Simulation summary

Formula	Symmetry	System	Method	Remark	Result	experiment
BaLa2Ru6Sb6	Fmmm	-	PET-OMAD-S (machine-learned potential)	-	polycrystalline transverse sound velocity 2.154 km/s; elastic-constant Debye temperature T_D 256.5 K	-
delafossite ScCuO2	R-3m, No. 166	-	DFT-HSE06	-	calculated widest band gap in the vicinity of the Fermi level 3.675 eV; calculated energy gap between occupied and unoccupied states 3.675 eV	optical gap = 3.88 eV (3-layer polytype, powder, UV-vis absorption spectra)
monoclinic BaAg2SiSe2Te2	C2, No. 5	-	DFT-HSE06	-	atomic volume 29.6 Å³/atom	-
tetragonal barium silver antimonide BaAg2Sb2	P4/nmm, No. 129	(110) surface plane, film thickness 4.8 Å	r2SCAN+SOC	-	surface energy per unit area 0.57 J/m2	-
chalcopyrite ZnSiSb2	-	(110) surface plane, film thickness 10.7 Å	DFT-PBEsol	-	ionisation energy 4.66 eV	-
Ti3In	Pm-3m	(111) surface, 9.5 Å film	vdW-DF3-opt2	doubtful: it includes the strain energy of another functional's geometry	surface energy per unit area 1.84 J/m2	-
scandium thiophosphate (ScPS4)	-	Sn on the Sc site in a sheet, substituted fraction x = 1/6	DFT-HSE06	-	a-axis lattice constant 6.265 Å; cell parameter along the b axis 6.569 Å; vertical distance between the top and bottom atoms 4.992 Å; ⟨d⟩ from the doped site to its 7 NNs 2.789 Å; relative variation of the area per atom 0.995 %	-
trigonal intermetallic La3NiAl5	P31m, No. 157	Ge on the Al site (9-fold site), substituted fraction x = 1/15	BEEF-vdW	doubtful: it includes the strain energy of another functional's geometry	ΔE_sub -0.90 eV	-
monoclinic ordered GeS0.125Se0.875	Pm, No. 6	Br on the Se site (site 3 of 5), substituted fraction x = 1/14	DFT-r2SCAN	doubtful: it includes the strain energy of another functional's geometry	ΔE_sub 0.81 eV	-
Mo3VSe7Te	P3m1	S substituting for Se (site 4 of 7), 1 in 21	r2SCAN+D3(BJ)	-	a-axis lattice constant 3.332 Å; unit-cell parameter c 26.06 Å; ⟨d⟩ from the doped site to its 3 NNs 2.364 Å; change in cell volume per atom -0.462 %	-
monoclinic intermetallic Sr5Ga9	C2/m, No. 12	neutral Sr vacancy (18-fold site), Sr-rich environment, 42 atoms per supercell	r2SCAN-L	doubtful: it includes the strain energy of another functional's geometry	ΔE_f 1.04 eV	-
hexagonal intermetallic Y3Pd3Ag2	P6_3/mcm, No. 193	-	DFT-PBEsol	-	DOS near E_F (about ±0.4 eV) 0.635 states/eV per atom; c11 121.5 GPa; c12 62.72 GPa; c13 48.00 GPa; c33 143.5 GPa; c44 -4.81 GPa	-
monoclinic hafnium sulfide Hf4S	P2/c, No. 13	(001) surface plane, film thickness 8.6 Å	DFT-PBEsol	-	work function φ 3.32 eV	-
orthorhombic ordered Ba0.5Sr1.5SnO4	Amm2, No. 38	-	DFT-PBEsol	-	electron effective mass m* 0.36 mₑ	-
tetragonal indium tin telluride In4SnTe5	I4/mmm, No. 139	-	DFT-r2SCAN	-	atomic volume 30.7 Å³/atom	-
tetragonal ordered Hf1.5Ti0.5Pt9In	I4mm, No. 107	-	PET-OMAD-S (machine-learned potential)	-	polycrystalline transverse sound velocity 2.200 km/s; elastic-constant Debye temperature T_D 293.0 K	-
tetragonal ordered LaPd2As1.5P0.5	P-4m2, No. 115	Ag on the Pd site (site 1 of 3), substituted fraction x = 1/16	DFT-r2SCAN	-	DOS near E_F (about ±0.4 eV) 0.348 states/eV per atom	-
BaZrO3	I4/mcm	-	DFT-HSE06	-	calculated widest band gap in the vicinity of the Fermi level 4.710 eV; calculated energy gap between occupied and unoccupied states 4.710 eV	BaZrO3 (Pm-3m): optical gap = 4.76 eV (assuming an indirect gap, at an unstated temperature, from a Tauc plot of transmission, on a single crystal)
rhombohedral intermetallic Rb2KAu3Bi2	R-3m, No. 166	neutral Rb-on-K antisite, 32-atom host supercell, chemical potentials taken from the elemental phases	DFT-HSE06	doubtful: it includes the strain energy of another functional's geometry	ΔE_f -0.09 eV	-
tetragonal zirconium zinc antimonide ZrZn2Sb	I-4m2, No. 119	-	vdW-DF3-opt2	doubtful: it includes the strain energy of another functional's geometry	E_form -0.33 eV atom⁻¹	-
monoclinic Pb4CdTe2Se3	Cm, No. 8	-	GAM	-	hole eff. mass (directional harmonic avg.) 0.214 mₑ	-
Ir7Si	Fm-3m	neutral Ir vacancy (next to 10 Ir and 2 Si), 32-atom cell	OFR2	doubtful: the k-mesh, or the interpolation on it, may be too coarse	DOS near E_F (about ±0.4 eV) 0.830 states/eV per atom	-
rhombohedral intermetallic Pt4Ag	R-3m, No. 166	(10-11) surface plane, film thickness 4.8 Å	DFT-r2SCAN	-	surface energy per unit area 1.74 J/m2	-
tetragonal intermetallic PdNi2Sn	P4/mmm, No. 123	-	DFT-HSE06	-	E_form -0.30 eV atom⁻¹	-
cubic intermetallic TiNbFe4	F-43m, No. 216	neutral Fe-on-Nb antisite, 24-atom host supercell, chemical potentials taken from the elemental phases	DFT-r2SCAN	doubtful	ΔE_f 0.03 eV	-
SrHI	-	Se substituting for I in a sheet, 1 in 8	HISS	doubtful	CBM depth below vacuum 5.31 eV	-
Pt5Cu3	R-3m	-	EAM (force field)	-	c44 54.46 GPa; Poisson's ratio (Hill) 0.374; longitudinal sound velocity v_l (polycrystalline) 4.115 km/s; polycrystalline transverse sound velocity 1.846 km/s; elastic-constant Debye temperature T_D 261.1 K	-
monoclinic intermetallic YCu4Ga8	C2/m, No. 12	neutral Ga vacancy (site 3 of 4), 26-atom host supercell, chemical potentials taken from the elemental phases	MACE-MPA-0 (machine-learned potential)	-	ΔE_f 0.18 eV	-
orthorhombic intermetallic Ni2AgSn	Ama2, No. 40	(100) surface plane, film thickness 8.8 Å	DFT-r2SCAN	-	mean nearest-neighbour distance 2.561 Å; slab thickness d between the centres of the outermost atoms 7.289 Å; minimum interatomic distance 2.447 Å	-
Cs2As3	Fmmm	neutral As interstitial, 30-atom cell, Cs-rich	DFT-r2SCAN	-	ΔE_f 1.95 eV	-
ScBiSe3	P21/m	(010) surface, 7.9 Å film	WC	doubtful: it includes the strain energy of another functional's geometry	surface energy per unit area 0.55 J/m2	-
tetragonal ScSbO4	I4_1md, No. 109	Sn on the Sb site, substituted fraction x = 1/4	AM05	doubtful: it includes the strain energy of another functional's geometry	ΔE_sub 1.07 eV	-